First-principles data

Formula, Space group, experiment, Method, Remark, Result
Li4RuH5 (110), I4/m, -, PBEsol, -, work function 1.43 eV
ZrFe6Ga6, Immm, -, r2SCAN, -, bulk modulus 135 GPa
CaBe2P2, P-3m1, -, r2SCAN, -, "change of the gap with temperature near 300 K at a fixed lattice, with r2SCAN's phonons -0.166 meV/K"
Er3NiSi3, C2/m, -, r2SCAN, -, density 8.06 g/cm³; energy above competing phases 6 meV/atom; states at Fermi level 0.54 per eV per atom
Mg8Mn3O11, R-3m, -, the RPA on the spins' coupling (on r²SCAN+U's orbitals), -, lead of parallel spins by the RPA -45 meV per magnetic atom
AlHf4N3, P63/mmc, -, r2SCAN, -, theoretical band gap 0.00 eV
zinc indium telluride, I-4, density = 5.8 g/cm³, r²SCAN+rVV10, -, density 5.69 g/cm³; cohesive energy 2.88 eV/atom
Ca5Co3Si4O16, P-1, -, r²SCAN+U, -, density 3.51 g/cm³; energy above competing phases -6 meV/atom
Ta2V3Si, P63/mmc, -, r2SCAN, -, formation energy -0.37 eV/atom
Tb3Cu4Sn4 (114), Immm, -, r²SCAN+rVV10, -, surface energy 1.37 J/m2
NaInO, C2/m, -, the RPA on the volume (on PBEsol's orbitals), -, volume by the RPA 17.48 Å³ per atom
Mg2Fe2O5, Cmcm, -, r2SCAN, -, volume 9.7 Å³/atom
Cu2Al2Se3S, C2, -, r2SCAN, -, mass that the first step gives off as Se 13.2 %
Bi2Fe2Al2O9, Pbam, -, r²SCAN+U, -, volume 12.7 Å³/atom
Bi2(SeO4)(TeO3)2, C2/c, "density = 6.807 g/cm³ (calculated from unit cell, X-ray)", r²SCAN+rVV10, -, density 6.73 g/cm³; energy above competing phases 30 meV/atom; cohesive energy 3.93 eV/atom
ZrTiNi2H6, Amm2, -, r2SCAN, -, magnetic moment 0.00 μB/atom
Sr3GeBr2, Immm, -, r2SCAN, -, bulk modulus 26 GPa
AlTiNbO6 (110), P42nm, -, r2SCAN, -, ionization potential 7.57 eV
Nb2Mn3Os, P63/mmc, -, r²SCAN+rVV10, -, theoretical band gap 0.00 eV
K2LiVO4, C2/m, volume = 15.24 Å³/atom (diffraction), r2SCAN, -, volume 15.0 Å³/atom
orthorhombic dimanganese boride (012), -, -, r2SCAN, -, surface energy 2.63 J/m2
AgAl(SO4)2, C2/m, -, r²SCAN+rVV10, -, bulk modulus 67 GPa
Rb3OCl, Pnma, -, r2SCAN, -, density 3.45 g/cm³; energy above competing phases -5 meV/atom; cohesive energy 2.81 eV/atom
ZrNb7, R-3m, -, the RPA on formation and cohesion (on r²SCAN's orbitals), from hcp Zr, formation energy by the RPA 0.04 eV per atom